KAlTe2 in C2, on the lattice of KAlSe2
functional: PBEsol
remark: without LO-TO splitting
top zone-centre optical mode: 408 cm^-1

La4AuGa in P4/mmm
functional: r2SCAN+SOC
volume per atom: 30 Å^3/atom

Pb4CGe3 in P-4m2, +1.5% biaxial strain in the (001) plane
functional: LAK
electronic density of states near the Fermi level (within about 0.2 eV): 0.230 states/eV per atom

ordered CsGaBr2.5Cl0.5 in P1
functional: PBEsol
remark: doubtful
mh* (harmonic average over directions): 1.579 m_e

AlNbO4 in F-43m
functional: r2SCAN+D3(BJ)-ATM
heat of formation: -2.9 eV/atom

Sr2RhAl in R3m
functional: rev-vdW-DF2
volume per atom: 32 Å^3/atom

ordered Mg0.5Hg0.5SnAs2 in I-4
functional: HSE06
theoretical bandgap energy: 0.4 eV

InHCl in I4/mmm, at 6 GPa
functional: PET-OMAD-S (machine-learned potential)
lowest zone-center optical phonon frequency (negative if imaginary): 42.25 cm^-1

ordered KNa0.5Li0.5S0.5Se0.5 in Pmm2
functional: r2SCAN+SOC
theoretical bandgap energy: 3.0 eV

HfZr3Pt2N2 in P3m1
functional: r2SCAN
volume per atom: 16 Å^3/atom

CaNi2P4 in I4/mmm
functional: PBEsol
lowest zone-center optical phonon frequency (negative if imaginary): 79.24 cm^-1
basal-plane ρe-ph at room temperature: 43.17 uOhm cm
ρc (phonon-limited, 300 K): 75.62 uOhm cm
λ: 0.262
300 K electron mean free path: 7.383 nm

Ru2AlP in P4/mmm
functional: PET-MAD-S 1.6 (machine-learned potential)
heat of formation: -0.6 eV/atom

SrMg2Sn2 in I4/mmm
functional: MACE-MPA-0 (machine-learned potential)
heat of formation: -0.4 eV/atom

GaB3N3As in P3m1
functional: PET-OMAD-S (machine-learned potential)
volume per atom: 9 Å^3/atom

CsSbCl6 in R-3, -1.2% biaxial strain in the (0001) plane
functional: LDA
volume per atom: 26 Å^3/atom

CdAs2 in I4122
functional: TASK
theoretical lowest direct bandgap: 1.765 eV

Ti2WAl3 in P-3m1
functional: PET-OMAD-S (machine-learned potential)
G_VRH: 54.98 GPa
polycrystalline Young's modulus (Hill): 144.9 GPa
stiffness matrix element C11: 229.4 GPa
stiffness matrix element C12: 127.4 GPa
stiffness matrix element C13: 37.71 GPa
stiffness matrix element C33: 332.4 GPa

RhAu in I41/amd
functional: HSE06
remark: without LO-TO splitting
top zone-centre optical mode: 189 cm^-1

In3VO4 in Imm2
functional: HSE06
remark: without LO-TO splitting
top zone-centre optical mode: 844 cm^-1

V4MoAl in P4/mmm
functional: HSE06
theoretical bandgap energy: 0.0 eV

CoNiCu in P3m1
functional: optB88-vdW
electronic density of states near the Fermi level (within about 0.2 eV): 1.112 states/eV per atom
average electron speed at the Fermi level: 2.882 10⁵ m/s
spin polarization around the Fermi energy: -68.95 %
highest spin moment of any atom: 1.585 μB

stannite Cu2ZnGeSe4 in I-42m, -2.4% uniaxial strain along [100]
functional: PBEsol
volume per atom: 21 Å^3/atom
experimental value: unstrained Cu2ZnGeSe4 (I-42m): volume 21.73 Å³/atom (diffraction)

MgScTa in I4mm
functional: HSEsol
volume per atom: 21 Å^3/atom

TiNbAu in P-3m1
functional: r2SCAN
ρ0λ along c: 26.39 10⁻¹⁶ Ω m²

Rb2PtS2 in Immm, on the lattice of K2PtS2
functional: HSE06
theoretical bandgap energy: 2.5 eV

ordered Sn0.25Si0.75 in P-4m2, -3% uniaxial strain along [100]
functional: PET-MAD-S 1.6 (machine-learned potential)
strain energy Es: 7.841 meV/atom
uniaxial stress (tension positive): -3.478 GPa

RhPdZnAl in P4mm, at 3 GPa
functional: MACE-MPA-0 (machine-learned potential)
remark: without LO-TO splitting
top zone-centre optical mode: 306 cm^-1

NbAuAl in P-6m2, on the lattice of HfAuAl
functional: HSE06
theoretical bandgap energy: 0.0 eV

Li5PSe in P4/mmm, on the lattice of Li5PS
functional: r2SCAN
remark: without LO-TO splitting
top zone-centre optical mode: 495 cm^-1

K3GeSe3 in C2/m, -1.2% biaxial strain in the (010) plane
functional: LDA
volume per atom: 29 Å^3/atom

B4PAsSb2 in Pmm2
functional: r2SCAN
remark: without LO-TO splitting
top zone-centre optical mode: 707 cm^-1

NiW3B4 in Cm
functional: r2SCAN
lattice parameter along the a axis: 6.491 angstrom
b-axis length: 6.030 angstrom
c-axis length: 4.328 angstrom
crystallographic density Dx: 13.58 g cm⁻³
average nearest-neighbour interatomic distance: 2.033 angstrom
conventional unit cell angle β: 109.3 degrees